[HISS] NiAs-type MgTe [P63/mmc], Si substituting for Mg, 4.17% Si: calculated largest energy gap near the Fermi level = 1.741 eV, calculated HOMO-LUMO energy gap ΔEHL = 1.741 eV [measured: undoped MgTe (F-43m): band gap 3.5 eV (quoted in the Experimental column of Table 1)]
[r2SCAN meta-GGA] LaIr4Zn8 [C2/m], In substituting for Zn (next to 4 Ir and 6 Zn), 1 in 16: substitution energy E_sub = 0.4 eV
[r2SCAN+D3(BJ)-ATM] ZrTiVSe6 [Cm]: formation energy from the elements = -1.2 eV/atom
[TASK] Mg2Cd3SeTe4(11-20) [R3m], film thickness 9.0 Å: conduction band minimum below the vacuum level = 3.0 eV
[r2SCAN meta-GGA] Pt3Ni, (100) slab, film thickness ~8 Å: net magnetic moment μ = 0.5 Bohr magnetons per atom
[DFT (PBEsol)] Ti2W2AlC3 [P-6m2], nitrogen-for-carbon substitution (N_C) (next to 6 Ti), doped with 5.56% nitrogen: DOS within ~0.4 eV of EF = 0.511 states/eV per atom
[r2SCAN meta-GGA] Hf3Co2Zn3 [P31m], neutral cobalt monovacancy (V_Co), 24-atom host supercell: DOS within ~0.4 eV of EF = 0.613 states/eV per atom
[HSEsol] SrLaAgSTe2 [Cmcm], bismuth-for-tellurium substitution (Bi_Te), 1 out of 12: calculated HOMO-LUMO energy gap ΔEHL = 0.000 eV